DFT results

formula  symmetry  system  functional  remark  result  experimental value
PbZrS3  Pnma  (010) plane strained biaxially by -3.6%  PET-OMAD-S (machine-learned potential)  -  average volume per atom 21.9 A^3/atom  unstrained PbZrS3 (Pnma): volume 23.63 Å³/atom (diffraction)
Al2SeS  Pmn2_1  [100] axis strained uniaxially by -0.8%  r2SCAN meta-GGA  -  theoretical direct band gap 2.093 eV  -
YN  P63/mmc  started as P63/mmc  PET-MAD-S 1.6 (machine-learned potential)  -  formation energy from the elements -1.91 eV atom⁻¹  YN (fcc, Fm-3m): formation enthalpy -1.55 eV/atom (298 K)
HfTiN2  P-6m2  (11-20) plane strained biaxially by -1%  GGA-PBEsol  doubtful  mean Fermi speed 4.304 10⁵ m/s  -